With DFT-PBEsol, we obtain for O4SiSn (I-4, no. 82) (-2.4% uniaxial deformation along [100]) a mean atomic volume of 17.4 Å³/atom.
Calculations on TaVCu6Zn4 (I4/mmm) (at 15 GPa) with DFT-HSE06 (remark: doubtful: it relaxed to a cell whose proportions differ from the given one's by over 8%) yield a mean atomic volume of 12.1 Å³/atom.
With DFT-HSE06, we obtain for Al2B2AsP3 (Pm) a mean atomic volume of 16.2 Å³/atom.
Calculations on Mo2Se2Te4W (P3m1, no. 156) with DFT (LDA) yield a mean atomic volume of 23.1 Å³/atom.
With DFT-r2SCAN, we obtain for GaInSb2 (Pmm2, no. 25) a mean atomic volume of 25.7 Å³/atom.
With PET-OMat-S (machine-learned potential), we obtain for Ga3BP3Sb (Amm2) a mean atomic volume of 20.3 Å³/atom.
With GFN1-xTB (tight binding), we obtain for 2H-tungsten(IV) selenide ((0001) in-plane biaxial strain of +1.5%) a mean atomic volume of 19.3 Å³/atom. When unstrained WSe2 (P63/mmc) is measured, the volume is 20.15 Å³/atom (diffraction).
With DFT (LDA), we obtain for CsI4K2Rb (P2/m, no. 10) a mean atomic volume of 43.9 Å³/atom.
Calculations on MgV2O6 (magnesium metavanadate) (C2/m, no. 12) with PET-OMAD-S (machine-learned potential) yield a mean atomic volume of 13.1 Å³/atom. When MgV2O6 (C2/m) is measured, the volume is 11.28 Å³/atom (diffraction).
With MACE-MPA-0 (machine-learned potential), we obtain for AlCdNO (Pmc2_1, no. 26) a mean atomic volume of 13.1 Å³/atom.
With r2SCAN+D3(BJ), we obtain for Ca2CdIBr5 (Cm) (+1.2% uniaxial strain along [010]) a mean atomic volume of 32.8 Å³/atom.
Calculations on Sr6As3ICl2 (C2/m) with MACE-MPA-0 (machine-learned potential) yield a mean atomic volume of 33.7 Å³/atom.
With MS0, we obtain for InN3W (P2_1/m, no. 11) a mean atomic volume of 15.4 Å³/atom.
With vdW-DF-C09, we obtain for NbVMo2 (Fm-3m) a mean atomic volume of 15.3 Å³/atom.
With MS-B86bl, we obtain for Al3Cd5 (P4/mmm, no. 123) a mean atomic volume of 20.0 Å³/atom.
With r2SCAN+D3(BJ)-ATM, we obtain for As4MgO8 (P-1, no. 2) a mean atomic volume of 13.8 Å³/atom.
Calculations on Ge3Se4Sn (Cm, no. 8) with DFT (LDA) yield a mean atomic volume of 26.9 Å³/atom.
Calculations on SrCoF6 (R-3m) with DFT-PBEsol (remark: doubtful) yield a mean atomic volume of 12.0 Å³/atom.
With SCAN, we obtain for Heusler AlPd2Zr ((001) in-plane biaxial strain of +1%) a mean atomic volume of 16.4 Å³/atom.
Calculations on CaF2-type cobalt disilicide ((001) in-plane biaxial strain of -1%) with OFR2 yield a mean atomic volume of 12.4 Å³/atom. In the lab, unstrained CoSi2 (Fm-3m) shows a volume of 12.87 Å³/atom (diffraction).
With MS1, we obtain for CoIn5Y (P4/mmm, no. 123) a mean atomic volume of 21.9 Å³/atom.
With DFT-r2SCAN, we obtain for ZnCdTe2 (Pmn21) a mean atomic volume of 32.2 Å³/atom.
Calculations on NbO10P2Sb (P4mm, no. 99) ((001) in-plane biaxial strain of +1.6%) with r2SCAN+D3(BJ)-ATM yield a mean atomic volume of 11.9 Å³/atom.
With DFT-PBEsol, we obtain for HI2Rb (I4/mcm, no. 140) a mean atomic volume of 36.6 Å³/atom.